* B1 strontium monosulfide, (001)-plane biaxial strain: +1.5%: GGA-PBEsol (remark: doubtful) average electron effective mass 0.41 m0
* antifluorite Rb2Se in Fm-3m: GGA-PBEsol average electron effective mass 0.31 m0
* rock-salt CaSe in Fm-3m, at 1.5 GPa: GGA-PBEsol average electron effective mass 0.36 m0
* zincblende zinc monosulfide in #216, (001)-plane biaxial strain: +3%, cell clamped out of plane: r²SCAN average electron effective mass 0.19 m0 [expt.: unstrained ZnS (F-43m): electron mass 0.2 m_e (infrared cyclotron resonance in pulsed fields)]
* sodium antimony hexafluoride in #225, at p = 3 GPa: GGA-PBEsol average electron effective mass 0.87 m0
* c-boron monophosphide, at p = 6 GPa: GFN1-xTB (tight binding) average electron effective mass 0.51 m0 [expt.: BP (zincblende, F-43m) at ambient pressure: electron mass 0.67 m_e (300 K)]
* LiPN2 in I-42d: r²SCAN average electron effective mass 0.44 m0
* ordered Mg₀.₅Cd₀.₅Se in #156: LDA+SOC average electron effective mass 0.12 m0
* c-boron monoarsenide, (001)-plane biaxial strain: -1.5%: LDA average electron effective mass 0.29 m0
* AlBN2 in P3m1, -2.25% uniaxial strain along [1-100]: r²SCAN (remark: doubtful) average electron effective mass 0.49 m0
* Cs₂HgO₂ in #139: GGA-PBEsol (remark: doubtful) average electron effective mass 0.78 m0
* zinc telluride: PBE+D4 average electron effective mass 0.09 m0 [expt.: electron mass 0.12 m_e (average weighted mass)]